r2SCAN+U gives Li3V2O5 (P-1) a calculated band gap of 0.48 eV.
r2SCAN+rVV10 gives PbLa2Se4 (I-42d) a density of 7.04 g/cm³, an energy above competing phases of 9 meV/atom and a cohesive energy of 5.06 eV/atom.
r2SCAN gives hexagonal CuLuSi (P6_3/mmc) an energy above competing phases of -47 meV/atom.
r2SCAN predicts that monoclinic CrInFe2Se6 (C2/m) has a density of 4.97 g/cm³ and a cohesive energy of 3.54 eV/atom.
r2SCAN predicts that monoclinic MnCu3O5 (C2/m) has an energy of formation of -1.06 eV/atom.
r2SCAN+U gives Co2SiO4 (Fd-3m) a bulk modulus of 211 GPa. In experiments on Co2SiO4 (Fd-3m), the bulk modulus is 219 GPa (γ (spinel), 298 K, isothermal, K' fixed at 4.0, X-ray diffraction).
PBE+U predicts that trirutile MnSb2O6 has a net moment of 0.00 μB/atom. When MnSb2O6 (trigonal chiral layered, P321) is measured, the saturation moment per atom is 0.5444 μB (powder, in a saturating field, 2.4 K, pulsed-field magnetisation).
HSE06 gives hexagonal GaLiGe (P6_3mc) a calculated band gap of 0.08 eV.